| crystal | space group | system | functional | calculated bandgap [eV] | experimental value |
|---|---|---|---|---|---|
| cubic Ba₂Sb | No. 225 | keeping the Ba₂As lattice | HISS+SOC | 0.00 | - |
| trigonal SnZrYC | No. 164 | - | HSE06 | 0.00 | - |
| rhombohedral GaIn₃N₄ | No. 166 | - | HSE06 | 1.42 | - |
| tetragonal NbKO₃ | - | - | PBEsol | 1.54 | - |
| RuPt2CuAl2 | P-4m2 | - | mBEEF | 0.00 | - |
| BaSb2Te4 | R-3m | - | MGGAC | 0.89 | - |
| orthorhombic In₅P₃As₂ | No. 44 | - | HISS | 1.25 | In5P3As2 (alloy, F-43m): band gap 0.93 eV (film, 4 K, photoluminescence) |
| monoclinic Ca₂O₂BrCl₂ | No. 12 | - | vdW-DF3-opt2 | 0.00 | - |